Computed values

[DFT-r2SCAN] AgCdInS3 (P21): E_f = -0.7 eV per atom
[DFT-r2SCAN] tetragonal SiS2 (#122): calculated smallest direct band-gap energy Eg,dir = 3.70 eV
[VASP (PBE+U)] Ca impurity in a 10 nm Ga19In17N36 layer: defect energy level relative to the valence band maximum = 0.4879 eV, capture barrier for electrons = 0.359 eV, common logarithm of the Shockley–Read–Hall recombination lifetime = -5.28 s, log10 of the IQE at an injection current density of 10 A/cm² = 1.90 %
[DFT-PBE] tetragonal ZrVGe (#129): E_f = -0.7 eV per atom
[vdW-DF3-opt2] RbAs4O6Br (P6/mmm): crystal density = 4.23 g/cm^3, E_compound − E_competing phases = -40 meV/atom
[HSE06+D3] trigonal Cs2O (#164): calculated smallest direct band-gap energy Eg,dir = 3.09 eV, crystal density = 5.02 g/cm^3, E_compound − E_competing phases = -148 meV/atom; vs expt.: Cs2O (R-3m): smallest direct gap = 2.2 eV (powder, 4.2 K, optical absorption); Cs2O (anti-CdCl2 type, R-3m): density = 4.6 g/cm³ (powder, directly observed, not X-ray density)
[DFT-r2SCAN] rhombohedral Cs2Cu7Se6 (#155): net spin moment = 0.0 μB per atom
[DFT-r2SCAN] KBiF4 (P4/mmm): crystal density = 5.48 g/cm^3, E_compound − E_competing phases = 23 meV/atom, cohesion energy = 3.86 eV per atom